Computed values

double perovskite NbScBa2O6 (Fm-3m) by r2SCAN => atomic volume 14.0 Å3/atom
orthorhombic cesium antimony chloride by r2SCAN+rVV10 => atomic volume 31.7 Å3/atom; vs experiment: Cs3Sb2Cl9 (P321): volume 33.68 Å³/atom (diffraction)
Cu16Cd7NiSn8S32 (Fmm2) by r2SCANh => atomic volume 21.0 Å3/atom
NbHfC2 (R-3m) by r2SCAN => atomic volume 11.8 Å3/atom
Tl3Pu2 (I4/mmm) by r2SCAN => atomic volume 27.9 Å3/atom
Rh13Ni2 (P-1) by r2SCAN => atomic volume 13.4 Å3/atom
MoSc2 (Cmcm) by r2SCAN => atomic volume 21.1 Å3/atom
Sc11Ga20VO48 (F222) by r2SCAN => atomic volume 10.6 Å3/atom
WLa6O12 (R-3), NM calculation by r2SCAN => atomic volume 16.0 Å3/atom
ZrSn2S4 (Pbam) by r2SCAN+rVV10 => atomic volume 26.0 Å3/atom
RuSc2Si2 (C2/m) by PBEsol => atomic volume 16.8 Å3/atom
Pd2Ba9Na3 (P-3m1) by r2SCAN => atomic volume 54.0 Å3/atom